Within HISS, TiTa3C2 in P3m1 is found to have a mean density of states in a window of roughly ±0.2 eV centred on EF of 0.376 states/eV per atom.
hexagonal Y3RuAl3Sn2 in P-62m was studied in OFR2, where its mean density of states in a window of roughly ±0.2 eV centred on EF equals 0.326 states/eV per atom.
Within DFT (PBEsol), monoclinic Ca7MgSeSTe6 in Pm is found to have an atomic volume of 35.4 Å³/atom.
orthorhombic calcium pyroniobate (Ca2Nb2O7) in Cmc2_1 (on the lattice of Sr2Nb2O7) was studied in DFT (PBEsol) (remark: without LO-TO splitting), where its ω_max(Γ) equals 851 cm-1.
Au4Si in I-42m (-4.5% uniaxial strain along [110], other dimensions held) was studied in DFT (PBEsol), where its lowest optical-branch frequency at the BZ center (negative for an imaginary mode) equals 36.75 cm-1.
hexagonal HfTa2 in P-6m2 (on the lattice of HfZr2) was studied in r2SCAN meta-GGA, where its mean density of states in a window of roughly ±0.2 eV centred on EF equals 1.151 states/eV per atom, its ⟨vF⟩ equals 3.477 10⁵ m/s, its orientationally averaged unscreened plasma frequency equals 4.369 eV, its free-carrier plasma energy in the ab plane equals 4.863 eV, its Drude plasma energy ħω_p along the c axis equals 3.155 eV and its orientationally averaged ρλ figure of merit equals 10.66 10⁻¹⁶ Ω m².
Within MACE-MPA-0 (machine-learned potential), YInS2 in R-3m is found to have an enthalpy of formation of -1.41 eV per atom.
monoclinic Ti2TaAl3 in P2/m was studied in r²SCAN+SOC, where its atomic volume equals 16.1 Å³/atom.
orthorhombic Sr2ZnO3 in Pnma (-1% biaxial strain in the (100) plane) was studied in r2SCAN meta-GGA, where its atomic volume equals 14.4 Å³/atom.
Zr4Sn2CN in P-3m1 was studied in optB88-vdW, where its enthalpy of formation equals -1.05 eV per atom.
Within r²SCAN+SOC, orthorhombic NbAuPd in Cmme (remark: doubtful: it includes the strain energy of another functional's geometry) is found to have an enthalpy of formation of -0.17 eV per atom.
Ni3InSn2 in P6/mmm was studied in r2SCAN meta-GGA, where its basal-plane ρe-ph at room temperature equals 18.88 μΩ·cm, its phonon-limited electrical resistivity ρc at room temperature equals 3.924 μΩ·cm, its λep equals 0.149 and its electron mean free path at room temperature equals 19.61 nm.
monoclinic AuSbO4 in C2/c was studied in DFT (PBEsol), where its compression modulus equals 38 GPa.
Within vdW-DF-C09, TiSi in P63/mmc (remark: without LO-TO splitting) is found to have an ω_max(Γ) of 441 cm-1.
Within PET-OMat-S (machine-learned potential), tetragonal BaLaS2F in P4/nmm (+0.5% biaxial strain in the (100) plane) is found to have an atomic volume of 26.7 Å³/atom.
Within AM05, RhAsSe in Pca21 (remark: doubtful: it includes the strain energy of another functional's geometry) is found to have an enthalpy of formation of -0.56 eV per atom.
orthorhombic LaMgZn2 in Amm2 was studied in MACE-MPA-0 (machine-learned potential) (remark: doubtful: it relaxed to a cell whose proportions differ from the given one's by over 8%; without LO-TO splitting), where its ω_max(Γ) equals 180 cm-1.
Within SevenNet-l3i5 (machine-learned potential), zircon (ZrSiO4) (+3% biaxial strain in the (110) plane) is found to have an atomic volume of 11.6 Å³/atom. In the lab, unstrained ZrSiO4 (I41/amd) shows a volume of 10.91 Å³/atom (diffraction).
Within HSE06 hybrid DFT, cubic CoNi3In4 in Im-3m is found to have a calculated electronic band gap of 0.00 eV.
Within r2SCAN meta-GGA, trigonal Cd3Zn3S2Se4 in P3m1 (-0.8% uniaxial strain along [1-100]) is found to have a lowest optical-branch frequency at the BZ center (negative for an imaginary mode) of 24.27 cm-1.
alpha-quartz GeO2 in P3121 (+1.5% biaxial strain in the (0001) plane) was studied in r2SCAN meta-GGA, where its strain perpendicular to the (0001) plane equals -0.691 %.
cubic IrPtAl2 in Fm-3m was studied in r2SCAN meta-GGA, where its calculated electronic band gap equals 0.00 eV.
Within HSE06 hybrid DFT, monoclinic Cs3Ag2AuCl6 in C2/m is found to have a Debye temperature from elastic constants of 58.19 K.
rhombohedral LaZnPO in R-3m (-3% uniaxial strain along [11-20]) was studied in HSE03 (remark: without LO-TO splitting), where its ω_max(Γ) equals 420 cm-1.